NaTiW3Si8N16 in P-6m2
functional: r2SCAN
shear modulus: 58 GPa
elastic modulus: 147 GPa

SnTeO4F2 in P-42_1m
functional: HSEsol
formation energy: -1.56 eV/atom

TlNi2GeO3(AsO4) in R-3
functional: r2SCAN+U+rVV10
calculated Eg (direct): 3.59 eV

Cu9Mg2GaSn4Te16 in P-4
functional: r2SCAN+rVV10
volume per atom: 28.7 Å³/atom

BeGeO3 in P63cm
functional: r2SCAN
net spin moment: 0.00 Bohr magnetons per atom

LiPt3 in I4/mmm
functional: r2SCAN
shear modulus: 73 GPa
elastic modulus: 196 GPa

Mg2SnO4 in R3m, no spin
functional: r2SCAN
volumetric mass density: 4.84 g/cm^3
cohesive energy of the solid: 5.00 eV/atom
measured: Mg2SnO4 (spinel, Fd-3m): density = 4.864 g/cm³ (X-ray density)

Mo2ReAl in Fm-3m, (311) surface
functional: r2SCAN
surface energy σ: 2.58 J m⁻²

LiCu in Pm-3m
functional: r2SCAN
net spin moment: 0.00 Bohr magnetons per atom

c-boron nitride
functional: r2SCAN
volumetric mass density: 3.50 g/cm^3
cohesive energy of the solid: 6.81 eV/atom
measured: density = 3.45 g/cm³ (zincblende, experimental, not X-ray), cohesive energy = 6.76 eV per atom (with the zero-point energy taken out)

cation-ordered orthorhombic zinc titanium nitride
functional: HSE06
calculated E_gap: 3.60 eV

In3GaO6 in Pna2_1
functional: r2SCAN
volumetric mass density: 6.66 g/cm^3
energy above the lowest-energy combination of other phases: 41 meV atom⁻¹
cohesive energy of the solid: 4.58 eV/atom

LiTlBa2Mg4W2O8(PO4)4 in C2
functional: r2SCAN
calculated Eg (direct): 2.89 eV
calculated Eg^SOC: 2.87 eV

CaCu3O4 in Pm-3n, (100) surface
functional: r2SCAN+U
surface energy σ: 1.48 J m⁻²

rutile-type iron dioxide
functional: r2SCAN
K0: 139 GPa

Sc2HfGeSe6 in C2/m
functional: r2SCAN
formation energy: -1.46 eV/atom

V4P3S in P6_3/mmc, spin polarization neglected
functional: r2SCAN
calculated E_gap: 0.00 eV

Fe3Co in P4/mmm
functional: r2SCAN
net spin moment: 2.44 Bohr magnetons per atom
measured: Fe3Co (phase not stated): saturation moment per atom = 2.5 μB (approximate peak value of Fe-Co alloys near this composition)

Ag2BeSnS4 in I-42m, (1 0 2) surface plane
functional: r2SCAN
surface energy σ: 0.48 J m⁻²

Sr2HoOsO6 in I4/m
functional: r2SCAN
formation energy: -2.77 eV/atom

Sr2PtO4 in Pbam, (1 2 1) surface plane
functional: r2SCAN
remark: may be polar
surface energy σ: 1.26 J m⁻²

RbTaO3 in Pm-3m
functional: PBEsol
net spin moment: 0.00 Bohr magnetons per atom

Ag3CrF6 in P2_1/c
functional: r2SCAN
calculated E_gap: 1.47 eV

Y4BiSb3 in R-3m, (01-18) surface
functional: RPBE
ΔE_H (RPBE): 0.72 eV
adsorption energy of CO calculated with the RPBE functional: -0.47 eV
relative adsorption energy Ead(H) − Ead(CO) at the RPBE level: 1.19 eV